Simulation summary

rVV10 gives alpha-beryllium dichloride (space group Ibam) a calculated band gap of 6.20 eV.

GGA-PBEsol predicts that orthorhombic diantimony triselenide has a lattice constant a of 11.814 Å, a lattice constant b of 3.980 Å and a lattice constant c of 11.329 Å. As measured, it has a = 11.77, b = 3.962, c = 11.62 Å (diffraction, on the paper's own axes).

HSE06, corrected for spin-orbit coupling predicts that orthorhombic Sr₂SnS₃F₂ (space group Pnma) has a calculated least direct gap of 3.25 eV.

vdW-DF3-opt2 predicts that cubic uranium trisilicide (space group Pm-3m) has a magnetic moment of 0.00 μB per atom.

HSEsol predicts that SrIn2As2 (space group P63/mmc) has a calculated band gap of 0.25 eV.

rev-vdW-DF2 predicts that cubic Co₂FeSi (space group Fm-3m) has a volume of 10.9 Å³ per atom.

r²SCAN gives KBH4 (space group P42/nmc) a formation energy of -0.46 eV per atom. Measurements on KBH4 (Fm-3m) find a formation enthalpy of -227.4 kJ/mol, or -0.3928 eV/atom (298 K).

r²SCAN+D4 gives cubic double perovskite barium yttrium tantalate a volume of 15.1 Å³ per atom.

GGA-PBE predicts that triclinic niobium(V) iodide (space group P-1) has a lattice constant a of 7.648 Å, a lattice constant b of 8.173 Å, a lattice constant c of 10.764 Å, a cell angle α of 109.59 degrees, a cell angle β of 91.02 degrees and a cell angle γ of 115.83 degrees. Measurements on NbI5 (P-1) find a = 7.591, b = 10.322, c = 6.977 Å (X-ray diffraction, on the paper's own axes).

r²SCAN gives defect chalcopyrite cadmium indium telluride a volume of 36.4 Å³ per atom. Experiment gives it a volume of 34.10 Å³/atom (diffraction).

r²SCANh gives Pb2VO2(SeO3)2Cl (space group P21) a formation energy of -1.46 eV per atom.

r²SCANh predicts that orthorhombic Cs₂Hg₃S₄ (space group Ibam) has a formation energy of -0.75 eV per atom.

RPBE gives gupeiite (triiron silicide) a formation energy of -0.28 eV per atom. Measurements on Fe3Si (Fm-3m) find a formation enthalpy of -0.21 eV/atom.

r²SCANh gives ZrGeTe4 (space group Cmc21) a calculated band gap of 1.01 eV. In the lab, ZrGeTe4 (Cmc21) shows an optical gap of 0.5 eV (roughly, an indirect gap, at room temperature, from a Tauc plot, on bulk flakes).

PET-OMat (a learned potential that was trained on PBE), at its own relaxed structure and not DFT's gives cubic ScAu (space group Pm-3m) a formation energy of -0.82 eV per atom. Experiment gives ScAu (Pm-3m) a formation enthalpy of -152 kJ/mol.

r²SCAN gives antifluorite dilithium telluride a lattice constant a of 6.525 Å. In the lab, Li2Te (Fm-3m) shows a = 6.5 Å (fluorite, X-ray diffraction).